Simulation summary

## L12 ThRh3
LDA+SOC results
near-Fermi-level density of states (DOS, window half-width ≈ 0.4 eV): 0.975 states/eV per atom

## InGaAl3As5 in R3m, germanium substitutional on aluminum (Ge_Al) (site 3 of 3), 1 in 12
DFT-PBE results
a: 4.133 Å
c-axis lattice parameter: 50.46 Å
mean dopant–neighbour distance over the 4 closest atoms: 2.566 Å
per-atom volume change ΔV/V_0: 0.787 %

## MnNi2 in I4/mmm
DFT-PBE results
enthalpy of formation: 0.00 eV per atom

## fcc La in Fm-3m
DFT-r2SCAN results
atomic volume: 36.7 Å3/atom
measured: volume 37.03 Å³/atom (diffraction)

## (010)-oriented Pt3NiSi4 surface in P2_1/m, 5.3 Å film
r²SCAN+rVV10 results
remark: doubtful: it includes the strain energy of another functional's geometry
surface energy γ: 1.89 J m⁻²

## KTlAg6Se4 in Cm
DFT-PBEsol results
remark: doubtful
m_h* (harmonic average over directions): 0.378 m0

## ordered Al0.25In0.75P in P-43m
DFT-PBEsol results
calculated max. energy gap near E_F: 1.195 eV
calculated E_LUMO − E_HOMO: 1.195 eV
measured: Al0.25In0.75P (alloy, P63mc): band gap 2.05 eV (nanostructure, 300 K, cathodoluminescence)

## Sn3Se5S, two-dimensional crystal
PBE+D3(BJ) results
remark: doubtful: it includes the strain energy of another functional's geometry
ΔE_mix vs. isostructural 2D SnSe2 and 2D SnS2: 2.227 meV/atom

## CdZn4STe4 in Imm2, (100) surface, 6.5 Å film
DFT-PBE results
surface energy γ: 0.27 J m⁻²

## (001)-oriented B20 OsSi surface, 4.7 Å film
HSEsol results
electron work function: 5.35 eV

## ordered Hf0.5Zr0.5O2 in P2_1/c
DFT-PBE results
atomic volume: 12.9 Å3/atom

## ZrTiPd2Si4 in Pm, As substituting for Si (site 1 of 4), 1 in 16
DFT-PBEsol results
near-Fermi-level density of states (DOS, window half-width ≈ 0.4 eV): 0.370 states/eV per atom

## Hf4AlN3 in P6_3/mmc, carbon substitutional on nitrogen (C_N) (site 1 of 2), 16.7% C
DFT-PBEsol results
near-Fermi-level density of states (DOS, window half-width ≈ 0.4 eV): 0.245 states/eV per atom

## millerite (NiS), (11-20) face, 18.8 Å film
optB86b-vdW results
near-Fermi-level density of states (DOS, window half-width ≈ 0.2 eV): 0.441 states/eV per atom

## L12 CuNi3
DFT-PBEsol results
near-Fermi-level density of states (DOS, window half-width ≈ 0.4 eV): 1.316 states/eV per atom
DOS spin polarization near E_F: -45.67 %
arithmetic mean of the Voigt and Reuss shear moduli: 91.56 GPa
Young's modulus E in the Hill approximation: 240.5 GPa
largest local magnetic moment (spin contribution): 0.467 μB
enthalpy of mixing ΔH_mix with respect to pure Fm-3m copper and Fm-3m nickel: 36.31 meV/atom

## LaPt2Si2 in Cmme, gallium substitutional on silicon (Ga_Si) (5-fold site), 1 in 12
DFT-PBEsol results
substitution energy: 0.43 eV

## ZrSn3Se3S5 in P1
r²SCAN+D3(BJ) results
mass density: 4.810 g/cm3
average nearest-neighbour interatomic distance: 2.582 Å
a: 6.069 Å
lattice constant b: 7.443 Å
c-axis lattice parameter: 7.446 Å
average distance between Se and its 3 nearest neighbours: 2.701 Å

## Au3Ag4In5 in Cm
DFT-PBE results
near-Fermi-level density of states (DOS, window half-width ≈ 0.4 eV): 0.291 states/eV per atom

## Ba2ZrSnO6 in P4/mmm, neutral zirconium-site vacancy (V_Zr), 40-atom cell, from the pure elements
PET-OMat-S (machine-learned potential) results
E_form: 15.62 eV

## (110)-oriented Sb2AsS2 surface in C2/m, 7.3 Å film
DFT-PBEsol results
surface energy γ: 0.44 J m⁻²

## (11-20)-oriented ScY2AlO6 surface in P-6m2, 7.1 Å film
HSEsol results
electron affinity (EA): 1.54 eV

## YAg2Au2In in Imm2
PET-OMat-S (machine-learned potential) results
enthalpy of formation: -0.39 eV per atom

## LuNi2B2C in I4/mmm, (100) surface, 6.9 Å film
SevenNet-l3i5 (machine-learned potential) results
surface energy γ: 1.83 J m⁻²

## (100)-oriented GaAl2AsSb2 surface in Imm2, 8.5 Å film
DFT-PBEsol results
calculated electronic band gap: 0.80 eV